First-principles data

When 6H-carborundum in P63mc is calculated with PBE, the cell parameter a is 3.100 angstrom, the unit-cell edge length c is 15.21 angstrom, the density is 3.156 g/cm³, the mean nearest-neighbour distance is 1.898 angstrom and the shortest Si nearest-neighbor distance is 1.897 angstrom. Experiment gives it a = 3.086, c = 15.117 Å (hexagonal, 300 K) and a density of 3.2 g/cm³ (α (6H)).

We ran MACE-MPA-0 (machine-learned potential) on WRuIrCo in Pmmm (ε_[100] = +0.75%, uniaxial) and found that its volume per atom is 13.7 Å³/atom.

We ran LDA on VBN2 in P-6m2 (remark: not the ground state; doubtful: it relaxed to a cell whose proportions differ from the given one's by over 8%) and found that its volume per atom is 9.5 Å³/atom.

When HfRhGe in P-62m is calculated with WC, the theoretical band gap is 0.00 eV.

When Ag5CuSn2 in Pm (-3.6% axial strain along [001] at fixed cross-section) is calculated with PBE, the D(E) averaged from about 0.2 eV below to about 0.2 eV above E_F is 0.272 states/eV per atom, the strain energy E_s is 10.15 meV atom⁻¹ and the applied uniaxial stress (σ > 0 for tension) is -5.110 GPa.

When CdCaF4 in Cmmm is calculated with PBEsol, the effective mass of electrons is 0.56 mₑ.

When Co2PCl in R3m (at 2 gigapascals) is calculated with rev-vdW-DF2, the volume per atom is 15.8 Å³/atom.

When Hf2ZrO6 in Immm is calculated with PBEsol, the theoretical direct band gap is 3.421 eV.

We ran HSE06 on tetragonal barium titanium oxide and found that its theoretical band gap is 3.23 eV. When it is measured, the band gap is 3.3 eV (n-type).

When Fe2Co2Ni in R3m is calculated with SevenNet-l3i5 (machine-learned potential), the ΔE_f is 0.05 eV/atom.

We ran PBEsol on TiSSe in P-3m1 (remark: doubtful: it includes the strain energy of another functional's geometry) and found that its ΔE_f is -1.11 eV/atom.

When gallium(III) arsenide in P63/mmc is calculated with GFN1-xTB (tight binding) (remark: without LO-TO splitting), the highest phonon wavenumber at q = 0 (without LO–TO splitting) is 144 cm^-1. In experiments on GaAs (F-43m), the highest zone-centre phonon is 268.2 cm⁻¹ (far-infrared ellipsometry).